DFT results

1. ordered Ga$_{0.5}$Al$_{0.5}$N (R$\bar{3}$m), at 3 GPa: PET-OMAD-S (machine-learned potential) average volume per atom 8.7 Å³/atom
2. GaBP$_2$ (Cm): DFT-PBEsol K$_0$ 119 GPa
3. HfSeH$_2$ (I4mm): DFT-PBEsol (remark: without LO-TO splitting) highest phonon wavenumber at q = 0 (without LO–TO splitting) 1684 cm-1
4. InGaTe3 (Cmc21), +4.5% uniaxial strain along [100], other dimensions held: r2SCAN+D3(BJ) total energy per atom referenced to zero strain 13.01 meV atom⁻¹, uniaxial stress σ (positive in tension) 2.692 GPa
5. LiTcF6 (Fm-3m): DFT-PBEsol DOS near E$_F$ (about ±0.2 eV) 1.692 states/eV per atom, Hill-averaged shear modulus G$_H$ 16.19 GPa, Hill-averaged Young's modulus 41.67 GPa, C11 63.87 GPa, C12 17.01 GPa, C44 12.59 GPa
6. GeI$_2$ (P3m1): DD-r2SCANH calculated minimum vertical band gap 2.902 eV [experiment: GeI2 (P-3m1): band gap 2.59 eV (optical measurement)]
7. Rb$_2$NaCaF$_6$ (Fm$\bar{3}$m), at 6 GPa: HISS (remark: without LO-TO splitting) highest phonon wavenumber at q = 0 (without LO–TO splitting) 486 cm-1
8. SrAg$_2$SiS$_4$ (I222): DFT-HSE06 heat of formation -0.99 eV/atom